Crystal & Symmetry & Case & measured & Functional & Remark & EA [eV] \\
\hline
ordered Ga0.25Al0.75N & Cm & (010) facet, 7.9 Å film & - & AM05 & - & 3.16 \\
GaAl2As3 (gallium aluminum arsenide) & I-4m2 & (100) facet, 10.0 Å film & - & DFT (PBE) & - & 4.43 \\
Sc2GaN3 (scandium gallium nitride) & P-3m1 & (10-10) facet, 10.8 Å film & - & LAK & - & 3.12 \\
orthorhombic magnesium silicon nitride & Pna2_1 & (010) facet, 16.2 Å film & - & HSE06@PBE & - & 2.13 \\
ordered InAs0.8Sb0.2 & I-4m2 & (100) facet, 6.6 Å film & - & DFT (PBEsol) & - & 4.55 \\
AlP (aluminium phosphide) & - & (110) thin film, about 10 Å thick & - & DFT (PBE) & - & 4.73 \\
emplectite (CuBiS2) & - & (100) facet, 9.2 Å film & - & DFT (PBEsol) & - & 4.01 \\
AgBiOCl2 & Cmcm & two-dimensional crystal, 2 layers & - & r2SCAN+D3(BJ) & doubtful: the cells may differ in a second way, such as a distortion that only some of them made, so their differences needn't come from the stated change & 3.75 \\
AlBNAs & Cm & (010) surface, 6.6 Å film & - & DFT (LDA) & - & 4.30 \\
wurtzite cadmium sulphide & - & (10-10) facet, 3.6 Å film & CdS (P63mc): electron affinity 4.5 eV (n-type) & PBE0@PBE & - & 3.10 \\
rhombohedral indium(III) oxide & - & (0001) facet, 4.8 Å film & In2O3 (Ia-3): electron affinity 4.3 eV & HSE06@PBE & - & 4.04 \\
Pb3SSe2 & Immm & (001) facet, 12.8 Å film & - & DFT (LDA) & - & 4.09 \\
Ge (germanium) & - & (001) facet, 7.1 Å film, hydrogen-capped & - & MS2 & - & 3.29 \\
BAlN2 & P3m1 & (11-20) surface, 7.1 Å film & - & MS2 & - & 2.34 \\
cubic indium(III) nitride & - & (110) facet, 7.1 Å film & InN (P63mc): electron affinity 5.7 eV & hybrid DFT (HSE06) & - & 4.60 \\
Pb3SeTe2 & I4/mmm & (110) facet, 12.7 Å film & - & DFT (PBEsol) & - & 3.69 \\
wurtzite GaN & P63mc & (10-10) surface, 5.6 Å film & electron affinity 4.06 eV ((10-10) face, scanning tunnelling spectroscopy in vacuum) & DFT (LDA) & - & 4.23 \\
β-Ga2O3 & C2/m & (100) surface, 17.9 Å film & electron affinity 4 eV (single crystal, (100) face, photoemission spectroscopy) & DFT (PBEsol) & - & 4.86 \\
β-silicon nitride & P6_3/m & (0001) facet, 7.3 Å film & Si3N4 (amorphous): electron affinity 2.1 eV & PW91 & - & 4.00 \\
ordered Cd0.5Zn0.5Cl2 & C2/m & two-dimensional crystal, 1 layer & - & HSE06@PBE & - & 3.33 \\
ordered Mg0.5Cd0.5S & R3m & (11-20) facet, 8.1 Å film & - & HSEsol & - & 3.60 \\
Al2NP & P3m1 & (11-20) facet, 7.0 Å film & - & HSEsol & - & 3.52 \\
In2TeSe & P3m1 & sheet, 1 layer & - & HSE06@PBE & doubtful & 4.23 \\
Hf2PS2Cl & Pm & two-dimensional crystal, 1 layer & - & HSE06@PBE & doubtful & 4.80 \\